DFT results

[HSE06] α-LiFePO4, based on the r²SCAN + U crystal structure: calculated least direct gap = 4.18 eV
[PBEsol] Er2CdS4 (Fd-3m): formation energy = -1.70 eV/atom
[PBE0] GdAs (Fm-3m): formation energy = -1.71 eV/atom [measured: formation enthalpy -74.4 kcal/mol (NaCl structure)]
[vdW-DF-cx] LaCu2 (P6/mmm): formation energy = -0.20 eV/atom
[PBE0] 6H-perovskite Ba3MgSb2O9: formation energy = -2.36 eV/atom
[r2SCAN+rVV10] A15 Zr3Au: lattice constant a = 5.488 Å [measured: a = 5.482 Å (A15)]
[revTPSS] clausthalite (PbSe): bulk modulus = 51 GPa [measured: bulk modulus 54 GPa (cubic, from single-crystal elastic constants)]
[r2SCAN+rVV10, under hydrostatic pressure] ilmenite FeTiO3 (R-3): bulk modulus = 208 GPa [measured: bulk modulus 170 GPa (ilmenite, refined with K' = 8)]
[OFR2] B2 TmZn: elastic constant C33 = 110 GPa, elastic constant C44 = 54.3 GPa, elastic constant C66 = 54.3 GPa [measured: C44 52.2 GPa (300 K)]
[r2SCANh] SrSn2Se4 (Fdd2) (remark: it relaxed far from the starting structure): calculated band gap = 2.12 eV
[r²SCAN] ZnCr2O4 (Fd-3m): cohesive energy = 5.09 eV per atom
[HSE06] GdScO3 (Pnma), r2SCAN+D3 geometry (remark: on the structure from r²SCAN+D3, of the electrons alone, at long wavelengths): refractive index = 2.05, birefringence = 0.0490 [measured: GdScO3 (Pnma): refractive index 2.17 (film, ellipsometry at 400 nm)]
[PBE+D3] zincblende BSb: calculated least direct gap = 2.70 eV
[revPBE+D3] jalpaite (Ag3CuS2): formation energy = -0.04 eV/atom
[vdW-DF-cx] tetragonal WSi2: volume = 13.5 Å³/atom [measured: volume 13.48 Å³/atom (diffraction)]
[SCAN] In4Se3 (Pnnm): volume = 28.5 Å³/atom